Calculated properties

DFT (LDA) gives ZrSe2Br2 in P-1 (remark: doubtful: it includes the strain energy of another functional's geometry) a ΔEf of -1.3 eV atom⁻¹.

SG4 gives Al replacing Ga in Bi₄GaIn₃ in No. 215 (1/4 substitution) (remark: doubtful: it includes the strain energy of another functional's geometry) a ΔE_sub of 0.2 eV.

HSEsol predicts that a neutral H interstitial in RbHS in Cmcm (24-atom cell) has a computed largest gap near EF of 2.040 eV, a computed ε(lowest unoccupied) − ε(highest occupied) of 1.592 eV, a net μ_spin per cell of 1 Bohr magnetons and a highest spin magnetic moment among all atomic sites of 0.483 Bohr magnetons.

MS-B86bl gives Ti replacing vanadium in Ir₃VCa₂ in No. 194 (1/6 substitution) an average DOS within approximately ±0.4 eV of the Fermi level of 0.729 states/eV per atom.

DFT-PBEsol predicts that a L10 CdPd(110) slab (4.2 Å thick layer) has a WF of 4.3 eV.

DFT-HSE06 predicts that a neutral O vacancy (site 3 of 4) in Mg7ZnO8 in Pmmm (32-atom cell) has a computed largest gap near EF of 3.708 eV and a computed ε(lowest unoccupied) − ε(highest occupied) of 3.708 eV.

r2SCAN+D3(BJ) predicts that a nanosheet of Re₂SSe₃ in No. 2 (layer count 2) has an ionization potential (IP) of 5.5 eV.

DFT-HSE06 predicts that a neutral Ag vacancy in GaCrAg₂F₈ in No. 65 (simulation box of 24 atoms) has a computed largest gap near EF of 3.877 eV, a computed ε(lowest unoccupied) − ε(highest occupied) of 0.000 eV, a net μ_spin per cell of 5 Bohr magnetons and a highest spin magnetic moment among all atomic sites of 2.492 Bohr magnetons.

DFT-HSE06 gives a Sc₄CS₃(100) slab in No. 139 (12.6 Å thick layer) a WF of 2.6 eV.

DFT-r2SCAN gives a BiMnCuSe₃(010) slab in No. 11 (5.9 Å thick layer) (remark: not the ground state) an ionization potential (IP) of 4.5 eV.

DFT-r2SCAN predicts that Rh₂FeGe in No. 139 has a frequency of the lowest Γ-point optical mode (negative values denote imaginary frequencies) of 102.2 cm^-1.

DFT-HSE06 predicts that Cr replacing Mo in wolframite-type magnesium molybdate (1/4 substitution) has a computed largest gap near EF of 3.054 eV and a computed ε(lowest unoccupied) − ε(highest occupied) of 3.054 eV. In the lab, undoped MgMoO4 (C2/m) shows a band gap of 4.97 eV (single crystal, optical absorption edge).